Computed values

Crystal, Symmetry, Functional, Remark, Calculated energy gap [eV], expt.
monoclinic zirconium dioxide, -, PBE, -, 3.65, band gap = 5.5 eV
AsLa5Te3, No. 193, r2SCAN, -, 0.00, -
F2Hf2O4Sr, No. 60, HSE06, -, 6.89, -
CuRu2, No. 164, PBE, -, 0.00, -
Ba2H6Hg, No. 225, r2SCAN, -, 0.59, -
CsPbI3 (cesium lead triiodide), No. 194, HSE06, -, 2.38, -
F6GeLiNa, No. 163, r2SCANh, -, 8.67, -
LaAgOS, P4/nmm, r2SCANh, -, 2.40, -
Hf2TaWNi4, P4/mmm, r2SCAN, -, 0.00, -
Tl2Au4S3, Pmmn, HSE06, -, 1.76, Tl2Au4S3 (phase not stated): band gap = 1.63 eV (direct)
rhombohedral Bi2Te3, R-3m, HSE06 with spin-orbit coupling, -, 0.09, "band gap = 0.15 eV (rhombohedral tetradymite, spectroscopy)"
Au5MgPr3, No. 193, r2SCAN, 4f levels left out, 0.00, -
NiAs-type MgTe, P63/mmc, HSE06, -, 0.00, MgTe (phase not stated): band gap = 3.5 eV (approximate)
Be4F9K, No. 188, r2SCAN0, -, 11.05, -
Br2SSr2, No. 186, r2SCAN, -, 4.10, -
Li2Te2O5 (lithium ditellurite), No. 15, HSE06, -, 3.79, -
HoOBr (holmium oxybromide), No. 130, HSE06, 4f levels left out, 5.77, -
BaGa2S6Sn, No. 1, HSEsol, -, 3.31, -
BaSc2Se6Zr, No. 149, HSE06, -, 1.68, -
MnSe (manganese(II) selenide), No. 186, HSE06, -, 3.28, "MnSe (P63mc): band gap = 3.5 eV (nanostructure, optical gap)"
SmGeSb, Cmcm, r2SCAN, 4f levels left out, 0.00, -
Cs2TlSbCl6, Fm-3m, HSE06, -, 2.06, -
TmMoO4Cl, C2/m, HSE06, 4f levels left out, 3.78, -
K4MgO12Te3, No. 166, DD-r2SCANH with spin-orbit coupling, -, 4.89, -